Calculated properties

Formula	Space group	Case	experiment	Functional	Remark	Result
rock-salt zirconium nitride	Fm$\bar{3}$m	under biaxial strain of +3% in the (110) plane	-	r2SCAN meta-GGA	-	lowest optical phonon at the zone centre (negative if imaginary) 407.1 cm⁻¹
demicheleite-(Cl) (bismuth sulfochloride)	-	uniaxial [001] strain of +1.5%	unstrained BiSCl (Pnma): band gap 1.89 eV (experimental value quoted from Springer Materials)	HSE06@PBE	-	theoretical smallest direct gap 2.558 eV
wurtzite CdTe	P63mc	+1.5% uniaxial strain along [1-100], other dimensions held	CdTe (P63mc): band gap 1.47 eV (film, UV-Vis absorption)	r²SCAN0	-	theoretical smallest direct gap 2.547 eV
B$_4$NPSb$_2$	R3m	-	-	optB88-vdW	-	theoretical band gap 0.00 eV
Cu4Mn4PAs3	Amm2	-	-	AM05	not the ground state	density of states within about 0.4 eV of the Fermi level 0.679 states/eV per atom; spin polarisation near the Fermi level -13.26 %; largest spin moment on one atom 2.980 μB
zirconium silicate (ZrSiO$_4$)	Cmmm	-	-	GGA-PBEsol	-	hole mass (harmonic mean over directions) 1.676 m_e
ordered Zr$_{0.25}$Hf$_{0.75}$S$_2$	-	nanosheet	-	LAK	-	ionization energy 6.91 eV
Al$_2$NP	P3m1	-	-	PBEsol+D3(BJ)	-	lowest optical phonon at the zone centre (negative if imaginary) 139.6 cm⁻¹
Ga$_4$P$_2$AsSb	Cm	-	-	MACE-MPA-0 (machine-learned potential)	without LO-TO splitting	highest zone-center phonon 334 cm⁻¹
α-cesium chloride	-	-	band gap 8.3 eV	MS2	-	theoretical band gap 5.86 eV
Al2BiAs	P-4m2	-	-	DFT-LDA	-	volume 26.8 Å³ per atom
W$_2$NbTaS$_8$	P1	-	-	GFN1-xTB (tight binding)	doubtful: the average over energy may be far from the value at the Fermi level itself, and can even change the other way	density of states within about 0.4 eV of the Fermi level 0.596 states/eV per atom
Mo$_6$WC$_7$	Cm	(100) biaxial strain, ε$_∥$ = +2%, ε$_⊥$ = 0	-	PET-OMat-S (machine-learned potential)	-	energy relative to the unstrained cell 19.76 meV/atom; mean in-plane stress, positive in tension 14.55 GPa
ordered Hf$_{0.5}$Zr$_{0.5}$O$_2$	P$\bar{4}$m2	-	-	PW91	doubtful: it includes the strain energy of another functional's geometry	formation energy -3.56 eV per atom
alpha-sodium manganese dioxide	-	-	-	GGA-PBE	-	magnetic moment 0.00 μB per atom
iron monophosphide (FeP)	Pnma	using the FeAs cell parameters	unstrained FeP (MnP type, Pnma): ordered moment 0.41 μB (for Fe, double helix)	GGA-PBE	-	density of states within about 0.4 eV of the Fermi level 0.573 states/eV per atom; largest spin moment on one atom 1.314 μB
δ′-niobium nitride	P6$_3$/mmc	under biaxial strain of -2% in the (11$\bar{2}$0) plane	unstrained NbN (P63/mmc): volume 10.55 Å³/atom (diffraction)	PET-OMAD-S (machine-learned potential)	-	volume 10.2 Å³ per atom
ReMoS$_4$	P$\bar{3}$m1	-	-	rev-vdW-DF2	-	density of states within about 0.4 eV of the Fermi level 0.452 states/eV per atom
Ag2CuIn	P3m1	-	-	RPBE	-	volume 18.9 Å³ per atom
niobium phosphide (NbP)	I4$_1$md	under biaxial strain of +1.5% in the (100) plane	-	PET-MAD-S 1.6 (machine-learned potential)	-	lowest optical phonon at the zone centre (negative if imaginary) 169.6 cm⁻¹
La2ScRuO6	P4/mmm	at 1.5 GPa	-	GGA-PBEsol	-	density of states within about 0.2 eV of the Fermi level 0.338 states/eV per atom
NiPtCu6	Fm-3m	-	-	WC	-	density of states at the Fermi level 0.517 states/eV per atom
Nb$_2$Ta$_2$C$_3$Si	R3m	uniaxial [0001] strain of -1.5%	-	DFT-LDA	-	lattice constant a 3.120 Å; lattice constant c 34.85 Å; density 10.38 g/cm³; mean distance to the nearest neighbour 2.239 Å; shortest distance from Si to its first shell of neighbours 2.749 Å; longest distance from Si to its first shell of neighbours 3.120 Å
NaCl-type chromium monotelluride	-	-	CrTe (NiAs type, P63/mmc): ordered moment 2.45 μB (for Cr)	GGA-PBE	-	elastic constant C12 24.99 GPa; elastic constant C44 19.76 GPa; largest spin moment on one atom 3.731 μB; Poisson's ratio (Hill average) 0.288; longitudinal speed of sound in a polycrystal 3.953 km/s; transverse speed of sound in a polycrystal 2.156 km/s
hafnium germanate (HfGeO$_4$)	Cmmm	-	-	GGA-PBEsol	-	hole mass (harmonic mean over directions) 1.715 m_e
In$_2$Mg$_3$GeO$_8$	Cm	-	-	mBJ	-	electron effective mass 0.41 electron masses
V$_2$Ag$_2$O$_3$Se$_3$	R3	at 4 GPa	-	GGA-PBE	-	magnetic moment 0.23 μB per atom
Co$_3$Fe	Pmm2	under biaxial strain of +1% in the (001) plane	-	CHGNet 0.3.0 (machine-learned potential)	-	energy relative to the unstrained cell 1.059 meV/atom; mean in-plane stress, positive in tension 1.439 GPa
half-Heusler PdMnSb	-	-	saturation moment per atom 1.32 μB (C1b)	optB86b-vdW	-	magnetic moment 1.35 μB per atom
ScYN2	P4/mmm	-	-	WC	without LO-TO splitting	highest zone-center phonon 528 cm⁻¹
AlInPAs	Pmm2	-	-	HSE06 hybrid DFT	-	theoretical band gap 1.81 eV
monoclinic aluminum niobate	-	-	-	HSEsol	-	theoretical smallest direct gap 5.279 eV